Computed values

1. As$_{10}$Te$_3$ [R-3m, rhombohedral], neutral arsenic self-interstitial, 52-atom simulation cell: r2SCAN+D3(BJ) density of states within about 0.4 eV of the Fermi level 0.255 states/eV per atom
2. Cu8In6Sn6Bi3Sb [Pm]: MACE-MPA-0 (machine-learned potential) energy of formation 0.03 eV per atom
3. Y$_4$CSeS$_2$ [P2/m, monoclinic]: HSE06 energy of formation -1.81 eV per atom
4. Cu$_3$SbS$_4$ [Pmn2$_1$, orthorhombic], tungsten-on-antimony substitution, 1 in every 4 substituted: r2SCAN+SOC density of states within about 0.4 eV of the Fermi level 0.282 states/eV per atom
5. Au2Al, (001) film, about 11 Å thick: optPBE-vdW work function 4.79 eV
6. K$_2$HfF$_6$ [P-62m, hexagonal]: optB86b-vdW mean electron mass 0.64 electron masses
7. ordered WTe$_{1.5}$S$_{0.5}$ [Cm, monoclinic]: HSE06 calculated band gap 1.14 eV
8. SrPtTeO6 [P312], (11-20) surface, 5.2 Å film: HISS electron affinity 5.50 eV
9. ordered LaP$_{0.8}$As$_{0.2}$ [Immm, orthorhombic], (010) surface, d$_{slab}$ = 12.0 Å: HISS+SOC calculated smallest direct gap 0.286 eV
10. PtAg$_3$ [Pm-3m, cubic], iron-on-silver substitution, 8.33% Fe doping: r²SCAN density of states within about 0.4 eV of the Fermi level 0.318 states/eV per atom, spin polarisation near the Fermi level -23.26 %, net spin moment of the cell 3.836 μB, largest spin moment on one atom 3.479 μB
11. Cd2SeS [P-4m2]: GLLB-SC calculated band gap 1.81 eV
12. Ba$_5$CrN$_5$ [C2/m, monoclinic], arsenic-on-nitrogen substitution (site 1 of 3), 1 in every 20 substituted: r2SCAN+rVV10+SOC substitution energy -0.20 eV
13. Mg$_3$BN$_3$ [P6$_3$/mmc, hexagonal]: PBEsol lattice constant a 3.536 Å, lattice constant c 16.03 Å [experimental value: a = 3.545, c = 16.035 Å (diffraction)]
14. CeNi$_2$Si$_2$ [I4/mmm, tetragonal], neutral silicon vacancy, 25-atom simulation cell: PBEsol density of states within about 0.4 eV of the Fermi level 1.817 states/eV per atom
15. A15 Nb3Pt [Pm-3n], Gd substituting for Nb, 1 in 24: HISS density of states within about 0.4 eV of the Fermi level 0.675 states/eV per atom, spin polarisation near the Fermi level -5.39 %, net spin moment of the cell 3.749 μB, largest spin moment on one atom 7.141 μB
16. CsAlSe2 [C2/c]: PBEsol static permittivity 8.0
17. CuAl8 [I4/mmm], (100) surface, 8.4 Å film: PBEsol density of states within about 0.2 eV of the Fermi level 0.367 states/eV per atom
18. Ag$_4$In$_4$Se$_5$S$_3$ [P1, triclinic]: WC (remark: doubtful: it includes the strain energy of another functional's geometry) energy of mixing from AgInS2 and AgInSe2 in the Pna21 structure 0.065 meV/atom
19. Y$_2$NiN$_2$ [I4/mmm, tetragonal]: r²SCAN energy of formation -1.49 eV per atom
20. Ti$_2$HgBr$_4$ [C2/m, monoclinic], (010) surface, d$_{slab}$ = 8.6 Å: PBEsol ionization potential 3.70 eV
21. Ir$_3$PtNi$_4$Si$_8$ [Pm, monoclinic], neutral nickel vacancy (site 4 of 4), 32-atom simulation cell: r²SCAN mean outward shift of the defect site's first shell of neighbours -0.058 Å, largest shift of a host atom 0.173 Å
22. HfVGaN [P-3m1, trigonal], neutral antisite hafnium on the gallium sublattice, 32-atom simulation cell: PBEsol density of states within about 0.4 eV of the Fermi level 0.551 states/eV per atom
23. Sr$_2$AgBi [Fm-3m, cubic]: r²SCAN energy of formation -0.73 eV per atom
24. TiV$_2$NiSi$_2$ [R-3m, rhombohedral], (11-20) surface, d$_{slab}$ = 5.5 Å: r2SCAN+rVV10 (remark: doubtful) density of states within about 0.2 eV of the Fermi level 0.794 states/eV per atom, spin polarisation near the Fermi level 9.52 %, largest spin moment on one atom 2.420 μB